Simulation summary

| Compound | Symmetry | Method | Remark | Result | experimental value |
|---|---|---|---|---|---|
| stannite ZnCu₂GeS₄ | I4̄2m | DFT-r2SCAN | - | r2SCAN phonon thermal conductivity in the a direction at 300 K from Boltzmann transport theory 9.61 W/mK; κ_L along b at 300 K (r2SCAN, phonon BTE) 9.61 W/mK; κ_L along c at 300 K (r2SCAN-BTE) 8.39 W/mK; phonon mean free path at 50% cumulative lattice thermal conductivity at 300 K (BTE, r2SCAN) 168.4 nm; directionally averaged lattice thermal conductivity κ_l at 300 K for a monoisotopic composition (Peierls–Boltzmann equation, r2SCAN) 9.31 W/mK; four-phonon scattering rate of heat-carrying phonons normalized to their total rate at 300 K (Boltzmann equation, r2SCAN functional) 15.0 % | - |
| Zn₂MgSe₃ | Cc | DFT-r2SCAN | - | r2SCAN phonon thermal conductivity in the a direction at 300 K from Boltzmann transport theory 12.02 W/mK; κ_L along b at 300 K (r2SCAN, phonon BTE) 10.68 W/mK; κ_L along c at 300 K (r2SCAN-BTE) 11.95 W/mK; phonon mean free path at 50% cumulative lattice thermal conductivity at 300 K (BTE, r2SCAN) 157.1 nm; directionally averaged lattice thermal conductivity κ_l at 300 K for a monoisotopic composition (Peierls–Boltzmann equation, r2SCAN) 11.89 W/mK; four-phonon scattering rate of heat-carrying phonons normalized to their total rate at 300 K (Boltzmann equation, r2SCAN functional) 13.8 % | Zn2MgSe3 (alloy, P63mc): thermal conductivity = 2.287 W/(m K) (295 K, photopyroelectric calorimetry) |
| MgCo2O4 | P4122 | DFT-r2SCAN | without scattering by spins | r2SCAN phonon thermal conductivity in the a direction at 300 K from Boltzmann transport theory 30.45 W/mK; κ_L along b at 300 K (r2SCAN, phonon BTE) 30.45 W/mK; κ_L along c at 300 K (r2SCAN-BTE) 32.09 W/mK; directionally averaged lattice thermal conductivity κ_l at 300 K for a monoisotopic composition (Peierls–Boltzmann equation, r2SCAN) 31.24 W/mK; lattice thermal conductivity along the most conductive direction at 300 K (BTE, r2SCAN) 32.09 W/mK | - |
| Sn₂ZrO₆ | P3̄1m | DFT-r2SCAN | - | r2SCAN phonon thermal conductivity in the a direction at 300 K from Boltzmann transport theory 17.68 W/mK; κ_L along b at 300 K (r2SCAN, phonon BTE) 17.68 W/mK; κ_L along c at 300 K (r2SCAN-BTE) 15.59 W/mK; phonon mean free path at 50% cumulative lattice thermal conductivity at 300 K (BTE, r2SCAN) 76.2 nm; directionally averaged lattice thermal conductivity κ_l at 300 K for a monoisotopic composition (Peierls–Boltzmann equation, r2SCAN) 17.45 W/mK; four-phonon scattering rate of heat-carrying phonons normalized to their total rate at 300 K (Boltzmann equation, r2SCAN functional) 2.4 % | - |